DFT results

Formula	Symmetry	System	Functional	Remark	Result	experimental value
Fe2PtPd3Ni6	Pmm2	-	EAM (force field)	-	lowest zone-centre optic mode frequency (negative when imaginary) 75.57 cm^-1	-
tetragonal ordered Hf0.25Zr0.5Ti0.25O2	I-42m, No. 121	uniaxially strained by +1.5% along [110], zero transverse strain	r²SCAN	doubtful	electron effective mass 2.87 m_e	-
Sn7Si	P3m1	+1.5% biaxial strain in the (10-10) plane	PBE	-	cell volume per atom 35.2 Å^3/atom	-
orthorhombic perovskite strontium zirconium trioxide	Pnma, No. 62	-0.75% uniaxial strain parallel to [010]	PBEsol	-	electron effective mass 0.67 m_e	-
vanadium(IV) oxide(R)	-	uniaxially strained by +3% along [100], zero transverse strain	PET-OMat-S (machine-learned potential)	-	elastic strain energy 8.745 meV atom⁻¹; σ (uniaxial, tension positive) 8.941 GPa	-
orthorhombic Al2SiO5	Pnma, No. 62	at the lattice parameters of Ga2SiO5	HSE06@PBE	-	calculated band gap 6.06 eV	unstrained Al2SiO5 (Pnma): band gap = 9.1 eV (single crystal, XPS valence edge plus core-level electron energy loss onset)
orthorhombic La2Co3	Cmce, No. 64	biaxially strained by +2% in the (001) plane, cell otherwise fixed	PBE	-	density of states within about 0.2 eV of the Fermi energy 1.029 states/eV per atom; spin polarization around the Fermi energy -28.08 %; largest on-site spin moment 0.956 μ_B; elastic strain energy 6.952 meV atom⁻¹; mean in-plane normal stress in the tension-positive convention 2.850 GPa	unstrained La2Co3 (Cmce): ordered moment = 0.35 μB (powder, for Co, neutron diffraction)
W3PtS8	P-6m2	-	PBE+D3(BJ)	-	theoretical density 7.870 g/cm³; mean nearest-neighbour distance 2.417 Å; unit-cell edge length a 3.187 Å; lattice parameter c 24.07 Å; average Pt-site bond length (6 nearest neighbors) 2.422 Å	-
tetragonal NaMn2InTe4	I-42m, No. 121	-	rSCAN	-	largest on-site spin moment 4.310 μ_B	-
orthorhombic Ag2NiSn	Pmmn, No. 59	pressurized to 5 GPa	PBE	-	calculated band gap 0.00 eV	-
tetragonal ordered Sn0.1Si0.9	I-4, No. 82	-	PBE	doubtful	electron effective mass 0.27 m_e	-
monoclinic Ti3N2O3	Cm, No. 8	(010) biaxial strain, ε = +0.5%	r²SCAN	-	electron effective mass 0.95 m_e	-
cubic ZrCoP	F-43m, No. 216	-	PBE	doubtful	electron effective mass 1.31 m_e	-
trigonal InScO3	P3m1, No. 156	-	PBEsol	-	bulk modulus B 152 GPa	-
CaF2	Fm-3m	+1% biaxial strain in the (001) plane	WC	without LO-TO splitting	top zone-centre optical mode 329 cm^-1	unstrained CaF2 (fluorite, Fm-3m): highest zone-centre phonon = 320 cm⁻¹ (Raman spectroscopy)
trigonal Zr2N2S	P-3m1, No. 164	-	PBEsol	-	lowest zone-centre optic mode frequency (negative when imaginary) 161.6 cm^-1	-
Suzuki-type Na6MnCl8	-	-1.5% uniaxial strain parallel to [110]	PBEsol	doubtful	mh* (harmonic average over directions) 3.678 m_e	-
cubic HfNF	F-43m, No. 216	-	vdW-DF-C09	-	modulus of rigidity (Hill average) 52.62 GPa; VRH Young's modulus 145.5 GPa; C11 450.1 GPa; C12 84.80 GPa; C44 14.76 GPa	-
monoclinic ordered Hf0.125Zr0.5Ti0.375Si	Pm, No. 6	-	MACE-MPA-0 (machine-learned potential)	-	cell volume per atom 16.5 Å^3/atom	-
orthorhombic TaTi2RuO8	Pmmm, No. 47	-	PET-OMat-S (machine-learned potential)	without LO-TO splitting	top zone-centre optical mode 739 cm^-1	-
monoclinic LaYLu2O6	Pm, No. 6	-1% uniaxial strain parallel to [100]	PBEsol	-	elastic strain energy 0.597 meV atom⁻¹; σ (uniaxial, tension positive) -1.232 GPa	-
trigonal ordered ZnS0.5Se0.5	P3m1, No. 156	-	r²SCAN	-	calculated minimum direct band gap 2.115 eV	-
monoclinic ordered PtGe0.25Si0.75	Pm, No. 6	-0.5% uniaxial strain parallel to [010]	PBEsol	-	density of states within about 0.2 eV of the Fermi energy 0.232 states/eV per atom; elastic strain energy 0.118 meV atom⁻¹; σ (uniaxial, tension positive) -0.640 GPa	-
orthorhombic Na3ZrF8	Cmcm, No. 63	-	SevenNet-l3i5+D3(BJ) (machine-learned potential)	-	modulus of rigidity (Hill average) 13.75 GPa; VRH Young's modulus 35.75 GPa; Poisson's ratio (Voigt–Reuss–Hill average) 0.300; speed of sound (longitudinal, polycrystalline) 4.174 km s⁻¹; transverse acoustic velocity vT in polycrystalline form 2.232 km s⁻¹; θD from elastic constants 296.7 K	-